Simulation summary

Crystal	Symmetry	Case	experiment	Functional	Volume per atom [Å^3/atom]
MoPt2-type WPt2	-	[100] axis strained uniaxially by -0.75%	-	EAM (force field)	16.1
gamma-CuI	-	at 2 GPa	CuI (F-43m) at ambient pressure: volume 27.74 Å³/atom (diffraction)	r2SCAN+D3(BJ)	25.7
Ti4GaN2S	P-6m2	-	-	HSE06 hybrid DFT	12.4
RbLi2Bi	Fm-3m	-	-	DFT-LDA	24.6
InAl5As3P3	P3m1	(0001) in-plane biaxial strain of -1%	-	DFT (PBEsol)	22.1
Ag2CdSiSe2Te2	C2	-	-	HSE06 hybrid DFT	28.7
orthorhombic WP2	-	(100) in-plane biaxial strain of +1%	unstrained WP2 (Cmc21): volume 14.64 Å³/atom (diffraction)	MACE-MPA-0 (machine-learned potential)	14.8
AlB2P3	P3m1	-	-	DFT-LDA	13.9
Zr2PtAl3	P3m1	-	-	r2SCAN-L	18.2
PtZn2Cu4	I4/mmm	-	-	r2SCAN+SOC	13.9
CrB-type YSi	Cmcm	-	-	DFT (PBEsol)	21.1
GeSiC	P3m1	at 9 GPa	-	DFT (PBEsol)	12.9